compound, space group, method, volume [Å³ per atom], lab value
CaB6N6H2, No. 143, r2SCAN+rVV10, 11.0, -
CaThP2, R-3m, r2SCAN+rVV10, 25.4, -
SiBr2, No. 62, optB86b-vdW, 32.3, "SiBr2 (C2/c): volume = 34.42 Å³/atom (250 K, diffraction)"
NaZnFe2O4, No. 166, r²SCAN, 10.2, -
MgBe2Ta2N4, R-3m, r2SCAN+rVV10, 8.9, -
Li2In3, No. 83, r²SCAN, 21.2, -
NaAuPb, No. 44, r²SCAN, 25.6, -
ZrTaCN, No. 123, r²SCAN, 11.6, -
PdAu2O4, No. 65, r²SCAN, 14.9, -
CsSH, No. 87, r2SCAN+rVV10, 25.2, -
KBa, No. 164, r²SCAN, 71.9, -
hexagonal ZnIn2S4, No. 156, r2SCAN+rVV10, 22.5, ZnIn2S4 (R3m): volume = 22.90 Å³/atom (diffraction)